Simulation summary

Formula, Symmetry, Case, experiment, Theory, Remark, Result
hexagonal Al1 Co1 U1, P-62m, ε_biax = +1.5% in the (0001) plane, -, r2SCAN, doubtful: a reported test of magnetic order or of stability may not show what is said of it, largest spin moment on one atom 1.838 μB
α-NiMoO4, C2/m, +0.8% biaxial strain in the (100) plane, "unstrained NiMoO4 (C2/m): ordered moment = 1.45 μB (for Ni, 1.5 K, neutron powder diffraction)", BLYP, -, largest spin moment on one atom 1.536 μB
LuFeNO, P4/mmm, spins up-up-down-down, -, HSE06, -, largest spin moment on one atom 3.442 μB
tetragonal Gd1 H1 S1, P4/nmm, -, -, PBEsol, -, largest spin moment on one atom 6.785 μB
RbCrS2O8, P-3, on the lattice of KCrS2O8, -, HSE06, -, largest spin moment on one atom 2.846 μB
orthorhombic Fe1 Se2 Tl2, Ibam, -, -, HSE06, not the ground state, largest spin moment on one atom 3.522 μB
RuAuF6, R-3m, -, -, PBEsol, -, largest spin moment on one atom 1.663 μB
orthorhombic Cr1 O3 Si1, Pmma, 120° spiral spin structure, -, rev-vdW-DF2, -, largest spin moment on one atom 3.517 μB; energy relative to the parallel start -88.65 meV per Cr atom
monoclinic Fe1 S5 Ta2 Te1, Cm, -, -, HISS, -, largest spin moment on one atom 2.538 μB
rhombohedral Ag1 As1 Ni2 O6, R3, "AFM, alternating (10-11) planes", -, MS-B86bl, -, largest spin moment on one atom 1.612 μB
rhombohedral In1 Mg2 Mo1 O6, R3, "(0001) biaxial strain, ε∥ = +2%, ε⊥ = 0", -, SCAN, -, largest spin moment on one atom 0.859 μB
triclinic C20H12N4NiS8, P-1, P = 2 GPa, -, HISS, -, largest spin moment on one atom 0.186 μB
rhombohedral Na1 O2 Tb1, R-3m, -, -, r2SCAN, -, largest spin moment on one atom 5.811 μB
trigonal Cl6 Cr1 Mg1 Rb1, P312, "AFM, alternating (10-10) planes", -, r2SCAN, -, largest spin moment on one atom 2.946 μB; energy relative to the ferromagnetic start 0.19 meV per Cr atom
LuCoGaO4, Cm, at 3 GPa, -, HSE06, -, largest spin moment on one atom 2.608 μB
C8H20AsLiO4, C2/c, -, -, HSE06+D3(BJ), -, largest spin moment on one atom 0.759 μB